Calculations on a neutral Sn vacancy (site 2 of 2) in HfZrSn2S8 [P2/m] (24-atom cell) with r2SCAN0 yield a calculated width of the largest electronic gap close to EF of 1.631 eV, a calculated highest occupied to lowest unoccupied eigenvalue gap of 1.631 eV, a total spin moment per cell of 0.000 μ_B and a maximum local spin moment of 0.000 μ_B. With HSE06 hybrid DFT, we obtain for zinc replacing gallium (site 1 of 2) in GaSr3Sb3 [#14] (substituted fraction x = 1/8) a calculated width of the largest electronic gap close to EF of 0.757 eV and a calculated highest occupied to lowest unoccupied eigenvalue gap of 0.000 eV. Calculations on a neutral gallium vacancy (site 1 of 8) in Ga8Se3S5 [#1] (32 atoms/cell) with HSE06+D3(BJ) yield a calculated width of the largest electronic gap close to EF of 1.309 eV, a calculated highest occupied to lowest unoccupied eigenvalue gap of 0.000 eV and a maximum local spin moment of 0.112 μ_B. With AM05, we obtain for ZnSiO3 [#72] a calculated width of the largest electronic gap close to EF of 3.613 eV and a calculated highest occupied to lowest unoccupied eigenvalue gap of 3.613 eV. With r2SCAN meta-GGA, we obtain for a neutral cadmium vacancy (site 3 of 3) in Zn2Cd3S4Te [#44] (30 atoms/cell) a calculated width of the largest electronic gap close to EF of 1.587 eV and a calculated highest occupied to lowest unoccupied eigenvalue gap of 0.000 eV. With GW (G0W0@r2SCAN), we obtain for CdRh2O4 [Fd-3m] a calculated width of the largest electronic gap close to EF of 1.853 eV and a calculated highest occupied to lowest unoccupied eigenvalue gap of 1.853 eV. Calculations on Ge substituting for Si in Al2SiSe [I-42d] (1 in 8) with DSH yield a calculated width of the largest electronic gap close to EF of 1.948 eV and a calculated highest occupied to lowest unoccupied eigenvalue gap of 1.948 eV. Calculations on RuBaO4 [#14] with PBE0 yield a calculated width of the largest electronic gap close to EF of 3.019 eV, a calculated highest occupied to lowest unoccupied eigenvalue gap of 3.019 eV and a maximum local spin moment of 0.945 μ_B. With RS-DDH, we obtain for phosphorus replacing oxygen (site 2 of 4) in β-Al2SrO4 [#173] (substituted fraction x = 1/24) (remark: doubtful) a calculated width of the largest electronic gap close to EF of 3.938 eV. Experiment gives undoped Al2SrO4 (P21) a band gap of 6.5 eV. Calculations on a neutral strontium-on-radium antisite defect in Sr2RaS3 [#164] (24 atoms/cell) with r2SCAN meta-GGA yield a calculated width of the largest electronic gap close to EF of 2.786 eV and a calculated highest occupied to lowest unoccupied eigenvalue gap of 2.786 eV. With BEEF-vdW, we obtain for iodine replacing bromine (3-fold site) in Li2Cs3Br5 [#8] (substituted fraction x = 1/15) a calculated width of the largest electronic gap close to EF of 4.227 eV and a calculated highest occupied to lowest unoccupied eigenvalue gap of 4.227 eV. With HSE03, we obtain for Pd substituting for Cu in CuSiO3 [Pmma] (1 in 6) (remark: not the ground state; doubtful) a calculated width of the largest electronic gap close to EF of 3.439 eV, a calculated highest occupied to lowest unoccupied eigenvalue gap of 3.439 eV, a total spin moment per cell of 1 μ_B and a maximum local spin moment of 0.759 μ_B. As measured, undoped CuSiO3 (dehydrated dioptase, R-3) has a band gap of 3.52 eV (powder, 300 K, UV-VIS reflectance). With CAM-B3LYP, we obtain for TiSiC2 [#115] a calculated width of the largest electronic gap close to EF of 3.981 eV and a calculated highest occupied to lowest unoccupied eigenvalue gap of 3.981 eV. With r2SCAN meta-GGA, we obtain for RuMn2C6N6 [#162] a calculated width of the largest electronic gap close to EF of 3.054 eV and a calculated highest occupied to lowest unoccupied eigenvalue gap of 3.054 eV. Calculations on sulfur replacing tellurium (next to 3 In) in GaIn3TeSe3 [#8] (substituted fraction x = 1/6) with HSE06+D3(BJ) yield a calculated width of the largest electronic gap close to EF of 0.905 eV and a calculated highest occupied to lowest unoccupied eigenvalue gap of 0.905 eV. Calculations on Ga11Al2Ag13O26 [#2] (two widely spaced dopants) with HSE06 hybrid DFT yield a calculated width of the largest electronic gap close to EF of 2.164 eV, a calculated highest occupied to lowest unoccupied eigenvalue gap of 2.164 eV and an energy of the pair relative to the two isolated defects of -0.006 eV.